First-principles data

We ran r2SCAN+D3(BJ) on PdAgC4N4 (Cmcm) (remark: doubtful: two programs disagree under rVV10) and found that its lattice parameter b is 10.53 Å and its length of lattice vector c is 6.335 Å.
We ran HSE on orthorhombic Ba$_{2}$MgO$_{3}$ (Immm, #71) (remark: doubtful: two programs disagree under PBEsol) and found that its lattice parameter b is 5.216 Å and its ⟨d⟩ from the Mg site to its 6 NNs is 2.371 Å.
We ran r²SCAN on γ-TeO$_{2}$ and found that its lattice parameter b is 4.883 Å, its length of lattice vector c is 8.783 Å, its mass density is 5.575 g/cm3, its average nearest-neighbor distance is 1.875 Å, its shortest bond length from O to its first coordination sphere is 1.859 Å and its maximum first-shell bond length around oxygen is 2.074 Å. In the lab, it shows b = 4.881 Å (single crystal, 296 K, single-crystal X-ray diffraction, on the paper's own axes). In the lab, TeO2 (paratellurite, P41212) shows a density of 6 g/cm³ (293 K).
We ran r²SCAN on orthorhombic Li$_{3}$NbSe$_{2}$Te$_{2}$ (Cmm2, #35) (remark: doubtful: two programs disagree under PBEsol) and found that its lattice parameter b is 9.450 Å and its length of lattice vector c is 6.445 Å.
When triclinic InAu$_{2}$AsS$_{4}$ (P1, #1) is calculated with GGA-PBEsol, the lattice parameter b is 6.144 Å, the length of lattice vector c is 6.577 Å, the mass density is 6.207 g/cm3, the average nearest-neighbor distance is 2.321 Å, the shortest bond length from As to its first coordination sphere is 2.307 Å and the maximum first-shell bond length around arsenic is 2.347 Å.
When monoclinic ordered ZnTe$_{0.5}$Se$_{0.5}$ (Cm, #8) is calculated with GGA-PBEsol, the lattice parameter b is 4.137 Å, the length of lattice vector c is 10.72 Å, the mass density is 4.696 g/cm3, the average nearest-neighbor distance is 2.481 Å, the angle β between the conventional lattice vectors a and c is 134.3 degrees and the shortest bond length from Se to its first coordination sphere is 2.410 Å.
When monoclinic Sr$_{2}$HgO$_{2}$Cl$_{2}$ (C2/m, #12) (+1% isotropic strain within the (001) plane) is calculated with r²SCAN, the lattice parameter b is 4.013 Å, the length of lattice vector c is 7.574 Å, the mass density is 5.086 g/cm3 and the average nearest-neighbor distance is 2.436 Å.
We ran r²SCAN on monoclinic CaV$_{2}$O$_{6}$ (C2/m, #12) and found that its lattice parameter b is 3.637 Å, its length of lattice vector c is 7.130 Å, its mass density is 3.098 g/cm3, its average nearest-neighbor distance is 1.774 Å, its angle β between the conventional lattice vectors a and c is 103.5 degrees and its shortest bond length from O to its first coordination sphere is 1.621 Å. In the lab, it shows a = 10.063, b = 3.674, c = 7.04 Å (powder, synchrotron X-ray diffraction, on the paper's own axes).
We ran r²SCAN on orthorhombic Cu$_{3}$Si (Cmmm, #65) (remark: doubtful) and found that its lattice parameter b is 6.791 Å and its length of lattice vector c is 2.706 Å.
We ran rVV10 on SeF4 (P21) (at 0.5 GPa) and found that its lattice parameter b is 5.279 Å, its length of lattice vector c is 5.553 Å, its mass density is 3.392 g/cm3, its average nearest-neighbor distance is 1.813 Å and its shortest bond length from Se to its first coordination sphere is 1.744 Å.
When PtNO2F6 (Cmmm) (at 4.5 GPa) is calculated with r2SCAN+D3(BJ), the lattice parameter b is 6.695 Å, the length of lattice vector c is 5.396 Å, the mass density is 5.248 g/cm3, the average nearest-neighbor distance is 1.654 Å, the shortest bond length from F to its first coordination sphere is 1.876 Å and the maximum first-shell bond length around fluorine is 1.893 Å.
We ran rVV10 on orthorhombic GaCl (Cmcm, #63) (+0.8% [001] uniaxial strain) (remark: doubtful) and found that its lattice parameter b is 11.24 Å.